Calculated properties

## cubic Co2Ca [Fd-3m]
r²SCAN results
volume: 15.7 Å³/atom

## CaRuRh2Si2 [Imma]
r²SCAN results
volume: 15.9 Å³/atom

## trigonal Sc3CNCl2 [P3m1]
r2SCAN+rVV10 results
volume: 15.9 Å³/atom

## orthorhombic ZnYCsSe3 [Cmcm]
GGA-PBE results
volume: 31.2 Å³/atom
lab value: volume 29.82 Å³/atom (153 K, diffraction)

## monoclinic Fe2K3S4 [P2_1/m]
r²SCAN results
volume: 25.6 Å³/atom

## bismite (Bi2O3)
r²SCAN results
volume: 16.7 Å³/atom
lab value: volume 16.51 Å³/atom (diffraction)

## cubic RuMgEuH6 [F-43m]
r²SCAN results
volume: 9.8 Å³/atom

## orthorhombic CrLiNaO4 [Cmcm]
r²SCAN results
volume: 12.0 Å³/atom

## BaOsN2 [I-42d], no spin
r²SCAN results
volume: 16.3 Å³/atom

## monoclinic BeHF [C2/m]
r2SCAN+rVV10 results
volume: 10.6 Å³/atom

## tetragonal AgCaTlTe2 [I-4m2]
r2SCAN+rVV10 results
volume: 32.5 Å³/atom

## trigonal Si5C2N4 [P31m]
GGA-PBE results
volume: 10.9 Å³/atom

## ZrH3 [Pm-3n]
GGA-PBE results
volume: 7.2 Å³/atom

## Fe6InGaH2 [Fm-3m]
r²SCAN results
volume: 10.8 Å³/atom

## monoclinic PdFeCl6 [C2]
r2SCAN+U results
volume: 24.8 Å³/atom

## MgTiV2N4 [Pmma]
r²SCAN results
volume: 8.9 Å³/atom